Computed values

[GGA-PBEsol] orthorhombic HfTiTa2O8 (C222): E_form = -2.96 eV atom⁻¹
[AM05] monoclinic In5GaAs6 (Cm), (001) in-plane biaxial strain of +3.6%: strain energy per atom = 24.43 meV atom⁻¹, average in-plane stress (σ_xx + σ_yy)/2 (tensile > 0) = 3.698 GPa
[GGA-PBE] Hf2Si2SeS (P4mm), +1.5% uniaxial strain along [001]: unit-cell parameter a = 3.546 Å, c = 8.480 Å, volumetric mass density = 8.163 g/cm³, mean nearest-neighbour distance = 2.639 Å, minimum first-shell distance around Se = 2.740 Å, longest Se bond length in the first coordination shell = 2.740 Å
[GLLB-SC] monoclinic ordered Mg0.5Zn0.5O (Pm), (010) in-plane biaxial strain of +2%: directionally averaged hole effective mass (harmonic mean) = 1.076 mₑ
[DFT-LDA] tetragonal Zr2GeSiO8 (I-4), -3.6% axial strain along [001] at fixed cross-section: calculated bandgap = 4.17 eV
[GGA-PBE] rhombohedral CoNi4Si10 (R-3m), under uniaxial strain of -3% in the [0001] direction: volume per atom = 13.1 Å^3/atom
[GGA-PBEsol] monoclinic Zn2Hg2Se3Te (Pm), under uniaxial strain of -2.4% in the [100] direction: strain energy per atom = 3.675 meV atom⁻¹, σ (uniaxial, tension positive) = -1.802 GPa
[r2SCAN meta-GGA] tetragonal Nb5Se4 (I4/m): density of states within about 0.2 eV of the Fermi energy = 0.513 states/eV per atom
[SevenNet-l3i5 (machine-learned potential)] Ba2HfZrO6 (P4/mmm): elastic tensor component C44 = 83.77 GPa, ν (Hill average) = 0.247, polycrystalline P-wave velocity = 6.279 km/s, S-wave velocity of the polycrystalline material = 3.640 km/s, Debye temperature Θ_D from the average sound velocity = 486.2 K
[GGA-PBEsol] monoclinic PtNiGeSi (P21): volume per atom = 13.8 Å^3/atom
[GGA-PBE] orthorhombic Hf2TiCr2Ge3 (Cmcm): E_form = -0.35 eV atom⁻¹
[DFT-LDA] hexagonal FeNbS4 (P-6m2), non-spin-polarized: density of states within about 0.2 eV of the Fermi energy = 0.886 states/eV per atom
[rev-vdW-DF2] fluorite-type lanthanum dihydride (Fm-3m): elastic tensor component C44 = 49.18 GPa, ν (Hill average) = 0.291, polycrystalline P-wave velocity = 4.704 km/s, S-wave velocity of the polycrystalline material = 2.556 km/s, Debye temperature Θ_D from the average sound velocity = 344.5 K [experimental value: Debye temperature 348 K (calorimetric, low-temperature heat capacity)]
[DFT-LDA] orthorhombic KScBr4 (Cmmm), [001], [100] shear strain component = +4.5%: directionally averaged hole effective mass (harmonic mean) = 2.035 mₑ, strain energy per atom = 4.409 meV atom⁻¹, shear stress τ = 0.975 GPa
[DFT-LDA] orthorhombic MnFePdNi9 (Amm2): density of states within about 0.4 eV of the Fermi energy = 1.211 states/eV per atom, spin polarization P close to the Fermi level = -28.71 %, maximum atom-resolved spin moment = 2.878 μ_B
[WC] ZrSiO4 (F-43m): volume per atom = 23.4 Å^3/atom [experimental value: ZrSiO4 (I41/amd): volume 10.94 Å³/atom (diffraction)]